optB88-vdW predicts that the (110) V₂Ir₃Zn surface [P4/mmm, no. 123] (t_film = 7.9 Å) has a DOS within ~0.2 eV of EF of 1.031 states/eV per atom.
hybrid DFT (HSE06) gives Ir_Zn in pyrite-type zinc peroxide (1/8 substitution) a calculated largest gap near EF of 1.968 eV, a calculated highest occupied to lowest unoccupied eigenvalue gap of 0.000 eV, a cell spin magnetic moment of 1 Bohr magnetons and a maximum site-projected spin moment of 0.083 Bohr magnetons. When ZnO2 (Pa-3) is measured, the band gap is 4.6 eV (nanostructure, optical absorption).